At the r2SCAN level, MgH(BH4) in F222, orthorhombic shows a density of 0.67 g/cm^3, a formation energy with respect to competing phases of 59 meV per atom and an E_coh of 2.99 eV/atom.
According to r2SCAN, V2Zn4O in P-3m1, trigonal has a formation energy with respect to competing phases of 55 meV per atom.
At the r²SCAN+rVV10 level, Cs2TeAt4I2 in I4/mmm, tetragonal shows a density of 5.92 g/cm^3 and a formation energy with respect to competing phases of 1 meV per atom.
Experimentally, KI (rocksalt, Fm-3m) has a band gap of 6.2 eV. At the HSE06 level, potassium iodide in Pm-3m, cubic shows a calculated minimum direct band gap of 4.70 eV.
According to r2SCAN, EuSeO3 in R3c, rhombohedral has a formation enthalpy of -1.91 eV/atom.
According to PBE, Ta4Os2B3 in Cmcm, orthorhombic has a density of 16.38 g/cm^3, a formation energy with respect to competing phases of 29 meV per atom, an E_coh of 8.16 eV/atom and a DOS at the Fermi level of 0.48 per eV per atom.
According to r2SCAN, OsBe2B3 in R3m, rhombohedral has a net magnetic moment μ of 0.00 Bohr magnetons per atom.
At the PBE against the same structure level, KNbF6 in P-31c (compare: structure) shows an E_PBE − E_PBE(lower structure in the trial's report) of -6 meV per atom.
According to r2SCAN, Ba2Ca3Sb3As in P63/mcm, hexagonal has a net magnetic moment μ of 0.00 Bohr magnetons per atom.
According to PBE, GdCu3S3 in P-31m, trigonal has a volume per atom of 18.0 Å^3/atom.
According to HSE06+D3, KSbS2 in C2/c, monoclinic has a formation enthalpy of -0.84 eV/atom.
At the r2SCAN level, TaNiIr2 in Cmcm, orthorhombic shows a largest site-resolved magnetic moment of 0.39 Bohr magnetons, a magnetization of 0.13 T, an absolute DOS spin polarization at E_F of 0.0 % and an energetic preference for ferromagnetism over the lowest-lying alternative ordering of 5.1 meV per magnetic atom.
According to HSE06, rhodium vanadate in P21/c, monoclinic has a calculated minimum direct band gap of 0.51 eV.
At the PBE level, Pb6Ge4Te5S5 in R3m, rhombohedral shows a density of 6.89 g/cm^3, a formation energy with respect to competing phases of 31 meV per atom and an E_coh of 3.34 eV/atom.
At the HSE06 level, Li2PdCl4 in Cmce, orthorhombic shows a net magnetic moment μ of 0.00 Bohr magnetons per atom.
At the r2SCAN level, Sc2HfAu4Al2 in Amm2, orthorhombic (spin-unpolarized) shows a B_0 of 131 GPa.
According to HSE06, K3Ca2Y3Se8 in Pm has a calculated minimum direct band gap of 2.12 eV.
According to a learned potential, harmonic, on a structure that the potential relaxed and DFT didn't, Er3Ni2Al2Si2 in Amm2, orthorhombic has a MLIP-predicted lowest ω_opt(Γ) (< 0 if imaginary) of 93 1/cm, a highest zone-centre mode wavenumber from an ML force field neglecting LO/TO splitting of 363 1/cm, a lowest vibrational wavenumber among modes that double the unit cell (machine-learned force field, negative when imaginary) of 50 1/cm, a frequency of the most unstable phonon mode with a machine-learned interatomic potential (negative, or 0 if all modes are stable) of 0 1/cm, an upper limit of the phonon spectrum predicted by an ML potential of 369 1/cm and an average vibrational frequency calculated with a machine-learned force field of 195 1/cm.
At the HSE06 level, TaSiCl8 in C2/m, monoclinic shows a calculated minimum direct band gap of 2.21 eV.
According to r2SCAN, Ba3LaRu2O9 in P63/mmc, hexagonal has a density of 6.39 g/cm^3, a formation energy with respect to competing phases of -3 meV per atom and an E_coh of 5.67 eV/atom.
According to r2SCAN, Sr3Mn4Ni2P6 in I4/mmm, tetragonal has a calculated bandgap energy of 0.00 eV.
According to r2SCAN, SrAu2 in Fd-3m, cubic has a density of 11.58 g/cm^3, a formation energy with respect to competing phases of 176 meV per atom, an E_coh of 3.50 eV/atom and a DOS at the Fermi level of 0.58 per eV per atom.
According to r2SCAN, NaVSb in Pmma, orthorhombic has a largest site-resolved magnetic moment of 2.35 Bohr magnetons, a magnetization of 0.00 T, an absolute DOS spin polarization at E_F of 0.0 % and an energetic preference for ferromagnetism over the lowest-lying alternative ordering of -12 meV per magnetic atom.
At the r2SCAN level, CaLa4Si3O13 in P63, hexagonal shows a formation enthalpy of -3.57 eV/atom.
At the r²SCAN+U level, Mn3Fe2O8 in C2/m, monoclinic shows a net magnetic moment μ of 0.08 Bohr magnetons per atom.
At the r²SCAN+rVV10 level, SrFeSiO4 in I-4, tetragonal shows a net magnetic moment μ of 0.00 Bohr magnetons per atom.
At the r2SCAN level, Sr2Ta3O9 in P4/mmm, tetragonal shows a formation enthalpy of -3.24 eV/atom.
At the r2SCAN level, CrWO4 in I41md, tetragonal (remark: the magnetic order is undecided) shows a largest site-resolved magnetic moment of 2.47 Bohr magnetons, a magnetization of 0.73 T and an energetic preference for ferromagnetism over the lowest-lying alternative ordering of 1 meV per magnetic atom.
At the r²SCAN+rVV10 level, KMnCl3 in Imma shows a largest altermagnetic band splitting of 0.04 eV, an average AM spin splitting of 0.005 eV and an E(lowest non-altermagnetic order) − E(lowest altermagnetic order) of 17.9 meV per magnetic atom.
Experiment gives EuMg2Sb2 (P-3m1) a volume of 29.49 Å³/atom (diffraction). At the r²SCAN+rVV10 level, EuMg2Sb2 in P-3m1 shows a volume per atom of 29.1 Å^3/atom.
At the r2SCAN level, AgAu2Zn in Pmmn shows a calculated bandgap energy of 0.00 eV.
According to constrained RPA (on r²SCAN's bands without spin), Cs2HgPdF6 in Fm-3m, cubic (bands: r2scan) has a partially screened Coulomb interaction U of the frontier d bands (cRPA) of 3.7 eV, an on-site exchange interaction J of the frontier d bands in the constrained random-phase approximation of 0.39 eV, a correlation strength U/W of the frontier d bands from constrained RPA of 2.69 and an energy cost of moving an electron between two ions divided by the hopping broadening of its orbitals of 2.94.